AlYF6 (space group Fm-3m, #225), +1.5% biaxial strain in the (001) plane by mBEEF => V/N 16.1 Å³ per atom
HgGa7 (space group Fm-3m) by DFT-HSE06 => formation energy 0.08 eV/atom
NiBaO3 (space group P63mc, #186) by optB88-vdW (remark: doubtful) => V/N 13.4 Å³ per atom [lab value: volume = 13.20 Å³/atom (diffraction)]
ordered Sn0.75Si0.25O2 (space group P-4m2, #115), at 2.5 GPa by DFT-r2SCAN => calculated minimum vertical band gap 2.639 eV
Al2CuCo3 (space group P4mm, #99), -1.5% biaxial strain in the (001) plane by DFT-r2SCAN => V/N 11.5 Å³ per atom
ferroelectric NbLiO3, at 12 GPa by BLYP => calculated energy band gap 3.58 eV [lab value: NbLiO3 (R3c) at ambient pressure: band gap = 4.0 eV (approximate value)]
PbCO2Cl (space group C2/m, #12), +2% biaxial strain in the (010) plane, other dimensions held by SOGGA => calculated energy band gap 2.90 eV
Ti2Si2TeSe (space group P4mm) by PET-MAD-S 1.6 (machine-learned potential) (remark: doubtful: it relaxed to a cell whose proportions differ from the given one's by over 8%) => formation energy -0.82 eV/atom
InCoNiSc (space group F-43m, #216) by DFT-PBEsol => bulk modulus B_0 134 GPa
Al4NP3 (space group P3m1) by DFT-r2SCAN => formation energy -0.71 eV/atom
GaFe (space group P6/mmm, #191) by DFT-HSE06 => lowest zone-center optical phonon frequency (negative if imaginary) 52.54 1/cm
Al5As2Sb3 (space group I-4m2), +2% biaxial strain in the (001) plane by DFT-r2SCAN => elastic strain energy 6.328 meV per atom, mean biaxial stress (tension positive) 1.853 GPa